How well do first-principles methods describe CsSmS2 (P63/mmc)?

### Lattice constant a
| source | value | notes |
|---|---|---|
| DFT-PBEsol | 4.152 Å | calculated |
| expt. | 4.156 Å | - |

### Lattice constant c
| source | value | notes |
|---|---|---|
| DFT-PBEsol | 15.72 Å | calculated |
| expt. | 16.011 Å | - |